DFT results

Within r2SCAN meta-GGA, Zr substituting for W in WMo2 [P-3m1] (1 in 9) is found to have a ΔE_sub of -0.1 eV. Manganese incorporated on the nickel sublattice (Mn_{Ni}) in trigonal PtNiAl3 [P3m1, No. 156] (1 in 6) was studied in SCAN, where its D(E) averaged from about 0.4 eV below to about 0.4 eV above EF equals 0.270 states/eV per atom, its spin polarization ratio near the Fermi energy equals -16.99 %, its total magnetic moment per cell equals 3.324 μB and its highest spin magnetic moment among all atomic sites equals 3.313 μB. Within B3LYP, the (10-10) hexagonal NaBaP surface [P-62m, No. 189] (20.4 Å film) is found to have a theoretical minimum vertical band gap of 1.433 eV. A sheet of MoO3-II [P21/m] (1 layer) was studied in optB88-vdW, where its electron affinity equals 7.0 eV. Measurements on MoO3 (Pnma) find an electron affinity of 6.4 eV. monoclinic Ge2SiN4 [P21/m, No. 11] was studied in DFT (PBEsol), where its shortest interatomic distance equals 1.731 angstrom. Within r2SCAN meta-GGA, the (11-20) trigonal lithium niobate surface (5.2 Å film) (remark: doubtful: it includes the strain energy of another functional's geometry) is found to have an E_surf of 1.0 J/m². Ge substituting for P (site 1 of 2) in CaFeP2O7 [P-1] (1 in 8) was studied in r2SCAN meta-GGA, where its total magnetic moment per cell equals 17 μB and its highest spin magnetic moment among all atomic sites equals 3.614 μB. Within DFT (PBE), the (001) surface of Nb [Im-3m] (4.9 Å film) is found to have a D(E) averaged from about 0.2 eV below to about 0.2 eV above EF of 0.927 states/eV per atom. Within DFT-LDA, a sheet of HgSO4 [Pmn21] (2 layers) is found to have an electron affinity of 5.8 eV. Within PET-OMat-S (machine-learned potential), cubic ordered Na0.25Li0.75Cl [Pm-3m, No. 221] is found to have a compression modulus of 30 GPa. monoclinic Hf6CN5 [C2/m, No. 12] was studied in DFT (PBEsol), where its D(E) averaged from about 0.4 eV below to about 0.4 eV above EF equals 0.265 states/eV per atom. Within HSE06@PBE, a two-dimensional (2D) nanosheet of rhombohedral Sb2Se2Te [R3m, No. 160] (1 layer) is found to have a theoretical minimum vertical band gap of 1.290 eV. Gallium incorporated on the tin sublattice (Ga_{Sn}) in trigonal ordered Sn0.25Si0.25Ge0.5 [P3m1, No. 156] (1 in 9) was studied in DFT (PBEsol), where its D(E) averaged from about 0.4 eV below to about 0.4 eV above EF equals 0.107 states/eV per atom. Within DFT (PBE), trigonal Al3NSb2 [P3m1, No. 156] is found to have a V/N of 23 Å³ per atom. Within PBE+D3(BJ), a two-dimensional (2D) nanosheet of monoclinic WMoS2Se2 [Cm, No. 8] (1 layer) is found to have an energy of cleavage of 0.5 J/m². orthorhombic TiGe2O6 [C222, No. 21] was studied in r2SCAN meta-GGA, where its formation energy per atom equals -2.2 eV per atom. Within DFT-LDA, the (11-20) rhombohedral lithium indium oxide surface [R-3m, No. 166] (4.8 Å film) (remark: doubtful: it includes the strain energy of another functional's geometry) is found to have an E_surf of 1.7 J/m². Sc4AlN5 [Immm] was studied in DFT (PBE), where its theoretical minimum vertical band gap equals 0.812 eV. Within r2SCAN meta-GGA, monoclinic WMoIrCo4Cu [Pm, No. 6] is found to have a V/N of 12 Å³ per atom. the (010) orthorhombic HfTiNbN3 surface [Imm2, No. 44] (6.5 Å film) was studied in r2SCAN meta-GGA, where its E_surf equals 1.6 J/m². Within DFT-LDA, the (001) orthorhombic ordered Sn0.25Si0.75 surface [Cmcm, No. 63] (4.0 Å film, hydrogen-capped) is found to have a theoretical minimum vertical band gap of 1.974 eV. W2MoN3 [Cm] was studied in r2SCAN meta-GGA, where its a equals 7.566 angstrom, its length of lattice vector b equals 2.861 angstrom and its unit cell dimension c equals 5.733 angstrom. Within DFT-LDA, a film with its surfaces parallel to the (001) planes of silver (about 12 Å thick) is found to have a work function Φ of 4.7 eV. the (010) monoclinic TiNbAl6 surface [C2/m, No. 12] (3.8 Å film) was studied in DFT (PBE), where its D(E) averaged from about 0.2 eV below to about 0.2 eV above EF equals 0.928 states/eV per atom. Within DFT-LDA, the (010) monoclinic Sc2InAlN4 surface [C2/m, No. 12] (7.9 Å film) is found to have an electron affinity of 3.5 eV. tetragonal VNbO4 [I-4m2, No. 119] was studied in MACE-MPA-0 (machine-learned potential), where its V/N equals 13 Å³ per atom. Within DFT (PBEsol), the (001) surface of Co3Se4 [C2/m] (10.6 Å film) is found to have an E_surf of 1.3 J/m². A neutral oxygen vacancy (V_{O}) (next to 1 Cu and 1 Li) in orthorhombic LiLa4CuO8 [Cmmm, No. 65] (28-atom cell) was studied in HSEsol (remark: doubtful), where its theoretical largest energy gap near the Fermi level equals 1.053 eV. the (100) orthorhombic silver copper sulfide surface [Cmcm, No. 63] (5.9 Å film) was studied in DFT (PBEsol), where its theoretical minimum vertical band gap equals 1.619 eV. As measured, bulk AgCuS (room-temperature orthorhombic (beta), Cmc21) has a band gap of 0.9 eV (optical diffuse reflectance). Within DFT (PBE), orthorhombic Cd3FeO4 [Fmmm, No. 69] (remark: not the ground state) is found to have a mean nearest-neighbour (NN) distance of cadmium for a coordination number of 4 of 2.272 angstrom. Within DFT-LDA, a neutral sulfur vacancy (V_{S}) (next to 3 Cr) in hexagonal MoCrS4 [P-6m2, No. 187] (24-atom cell) (remark: doubtful) is found to have a theoretical energy of the lowest unoccupied state relative to the highest occupied state of 0.056 eV. Within DFT (PBE), Cd2SeTe [P3m1] is found to have a theoretical minimum vertical band gap of 0.198 eV.